SnSb (Fm-3m) (on the lattice of SnAs) was studied in PBEsol (remark: doubtful), where its density of states within about 0.2 eV of the Fermi level equals 0.339 states/eV per atom.

L12 YPt3 (+1% biaxial strain in the (001) plane) was studied in r2SCAN, where its density of states within about 0.2 eV of the Fermi level equals 0.676 states/eV per atom, its mean Fermi velocity equals 4.178 10⁵ m/s, its Drude plasma energy (mean over directions) equals 4.999 eV, its Drude plasma energy (in the basal plane) equals 4.932 eV, its Drude plasma energy (along c) equals 5.129 eV and its resistivity times mean free path, ρλ (mean over directions) equals 11.06 10⁻¹⁶ Ω m².

Within PBEsol, intermetallic AgAl (I41/amd) is found to have a density of states within about 0.2 eV of the Fermi level of 0.353 states/eV per atom, a mean Fermi velocity of 10.05 10⁵ m/s, a Drude plasma energy (mean over directions) of 8.012 eV, a Drude plasma energy (in the basal plane) of 8.282 eV, a Drude plasma energy (along c) of 7.444 eV and a resistivity times mean free path, ρλ (mean over directions) of 8.508 10⁻¹⁶ Ω m².

Within PBE, fluorite-type PtGa2 (at 6 GPa) is found to have a density of states within about 0.2 eV of the Fermi level of 0.371 states/eV per atom and a mean Fermi velocity of 10.80 10⁵ m/s.

intermetallic LaAl6 (Pm-3m) was studied in r2SCAN (remark: doubtful: the average over energy may be far from the value at the Fermi level itself, and can even change the other way), where its density of states within about 0.2 eV of the Fermi level equals 0.898 states/eV per atom.

intermetallic TaMo3 (P4/mmm) was studied in PBEsol (remark: doubtful), where its density of states within about 0.2 eV of the Fermi level equals 0.512 states/eV per atom.

L12 NbRh3 was studied in PBEsol, where its density of states within about 0.2 eV of the Fermi level equals 0.551 states/eV per atom, its mean Fermi velocity equals 5.359 10⁵ m/s, its Drude plasma energy (mean over directions) equals 5.687 eV and its resistivity times mean free path, ρλ (mean over directions) equals 9.385 10⁻¹⁶ Ω m².

Within rSCAN, silver subfluoride (Ag2F) is found to have a density of states within about 0.2 eV of the Fermi level of 0.110 states/eV per atom.

Within r2SCAN, intermetallic WMo3 (P4/mmm) is found to have a density of states within about 0.2 eV of the Fermi level of 0.480 states/eV per atom, a mean Fermi velocity of 4.877 10⁵ m/s, a Drude plasma energy (mean over directions) of 7.580 eV, a Drude plasma energy (in the basal plane) of 7.657 eV, a Drude plasma energy (along c) of 7.423 eV and a resistivity times mean free path, ρλ (mean over directions) of 7.390 10⁻¹⁶ Ω m².

L12 ScIn3 (on the lattice of YIn3) was studied in LDA, where its density of states within about 0.2 eV of the Fermi level equals 0.498 states/eV per atom and its mean Fermi velocity equals 6.391 10⁵ m/s.

Within PBEsol+SOC, rock-salt SnAs (Fm-3m) (+1% uniaxial strain along [001]) is found to have a density of states within about 0.2 eV of the Fermi level of 0.313 states/eV per atom and a mean Fermi velocity of 14.83 10⁵ m/s.

Within PBEsol, blue gold (AuIn2) is found to have a density of states within about 0.2 eV of the Fermi level of 0.342 states/eV per atom, a mean Fermi velocity of 11.59 10⁵ m/s, a Drude plasma energy (mean over directions) of 7.394 eV and a resistivity times mean free path, ρλ (mean over directions) of 11.11 10⁻¹⁶ Ω m².

Within LDA, CsCl-type LiHg (Pm-3m) is found to have a density of states within about 0.2 eV of the Fermi level of 0.283 states/eV per atom and a mean Fermi velocity of 12.57 10⁵ m/s.

the sodium aluminum silicide NaAlSi (P4/nmm) (at 6 GPa) was studied in PBEsol, where its density of states within about 0.2 eV of the Fermi level equals 0.157 states/eV per atom.

L12 HfAl3 (Pm-3m) was studied in PBE, where its density of states within about 0.2 eV of the Fermi level equals 0.443 states/eV per atom and its mean Fermi velocity equals 8.045 10⁵ m/s.

rock-salt ScS (+1% biaxial strain in the (111) plane) was studied in PBE, where its density of states within about 0.2 eV of the Fermi level equals 0.505 states/eV per atom, its mean Fermi velocity equals 7.496 10⁵ m/s, its Drude plasma energy (mean over directions) equals 6.722 eV, its Drude plasma energy (in the basal plane) equals 6.706 eV, its Drude plasma energy (along c) equals 6.755 eV and its resistivity times mean free path, ρλ (mean over directions) equals 8.669 10⁻¹⁶ Ω m².

Within r2SCAN, hcp Hf (P63/mmc) is found to have a density of states within about 0.2 eV of the Fermi level of 0.670 states/eV per atom, a Drude plasma energy (mean over directions) of 4.287 eV, a Drude plasma energy (in the basal plane) of 4.213 eV, a Drude plasma energy (along c) of 4.431 eV, a resistivity times mean free path, ρλ (mean over directions) of 14.09 10⁻¹⁶ Ω m² and a resistivity times mean free path, ρλ (in the basal plane) of 15.27 10⁻¹⁶ Ω m².

Within PBE, RhGa3 (Pm-3m) is found to have a density of states within about 0.2 eV of the Fermi level of 0.592 states/eV per atom.

Hf2TiN3 (P-3m1) was studied in vdW-DF-cx, where its density of states within about 0.2 eV of the Fermi level equals 0.340 states/eV per atom.

Within LDA, intermetallic ScAu2Al (Fm-3m) is found to have a density of states within about 0.2 eV of the Fermi level of 0.439 states/eV per atom and a mean Fermi velocity of 7.021 10⁵ m/s.

Within LDA, rock-salt ZrC (Fm-3m) (+1.12% shear strain between [110] and [001]) is found to have a density of states within about 0.2 eV of the Fermi level of 0.151 states/eV per atom, a mean Fermi velocity of 5.502 10⁵ m/s, an energy relative to the unstrained cell of 0.807 meV/atom and a shear stress of 1.798 GPa.

TaNbCN (P3m1) was studied in LDA, where its density of states within about 0.2 eV of the Fermi level equals 0.593 states/eV per atom and its mean Fermi velocity equals 3.443 10⁵ m/s.

Within LDA, the zinc copper germanide ZnCu2Ge (Fm-3m) is found to have a density of states within about 0.2 eV of the Fermi level of 0.316 states/eV per atom and a mean Fermi velocity of 8.700 10⁵ m/s.

the nickel carbide Ni3C (P6322) was studied in LDA, where its density of states within about 0.2 eV of the Fermi level equals 0.642 states/eV per atom.

Within PBEsol+SOC, D022 NbAl3 (I4/mmm) is found to have a density of states within about 0.2 eV of the Fermi level of 0.161 states/eV per atom and a mean Fermi velocity of 2.860 10⁵ m/s.

Within PBE, D022 TiAl3 (I4/mmm) (-2% uniaxial strain along [110]) is found to have a density of states within about 0.2 eV of the Fermi level of 0.419 states/eV per atom, a mean Fermi velocity of 4.765 10⁵ m/s, an energy relative to the unstrained cell of 5.756 meV/atom and a uniaxial stress, positive in tension of -5.597 GPa.

intermetallic PtCuAl2 (P-6m2) was studied in PBEsol, where its density of states within about 0.2 eV of the Fermi level equals 0.341 states/eV per atom, its shear modulus (Hill average) equals 51.82 GPa, its Young's modulus (Hill average) equals 139.2 GPa, its elastic constant C11 equals 189.6 GPa, its elastic constant C12 equals 113.6 GPa and its elastic constant C13 equals 115.1 GPa.

Within PBE+D3(BJ), B1 ZnSe (remark: doubtful) is found to have a density of states within about 0.2 eV of the Fermi level of 0.268 states/eV per atom.

Within r2SCAN, the zirconium molybdenum aluminum nitride Zr3MoAl2N2 (P3m1) is found to have a density of states within about 0.2 eV of the Fermi level of 0.368 states/eV per atom.

Within PBE, TaVN2 (Pmm2) (on the lattice of TaNbN2) is found to have a density of states within about 0.2 eV of the Fermi level of 0.094 states/eV per atom.

the zirconium titanium nitride ZrTiN (P4/nmm) was studied in PBEsol, where its density of states within about 0.2 eV of the Fermi level equals 0.809 states/eV per atom, its Drude plasma energy (mean over directions) equals 4.759 eV, its Drude plasma energy (in the basal plane) equals 4.808 eV, its Drude plasma energy (along c) equals 4.661 eV, its resistivity times mean free path, ρλ (mean over directions) equals 8.896 10⁻¹⁶ Ω m² and its resistivity times mean free path, ρλ (in the basal plane) equals 8.685 10⁻¹⁶ Ω m².

delta′-NbN (P63/mmc) (+1% biaxial strain in the (0001) plane) was studied in r2SCAN, where its density of states within about 0.2 eV of the Fermi level equals 0.183 states/eV per atom, its mean Fermi velocity equals 4.645 10⁵ m/s, its Drude plasma energy (mean over directions) equals 3.191 eV, its Drude plasma energy (in the basal plane) equals 2.993 eV, its Drude plasma energy (along c) equals 3.555 eV and its resistivity times mean free path, ρλ (mean over directions) equals 23.87 10⁻¹⁶ Ω m². In experiments on NbN (Fm-3m), the plasma energy is 7.17 eV (film, 295 K, Drude-Lorentz fit to published optical spectra), the plasma energy is 9.15 eV (film, Drude-Lorentz fit to a published dielectric function) and the plasma energy is 8.89 eV (film, Drude-Lorentz fit to a published dielectric function).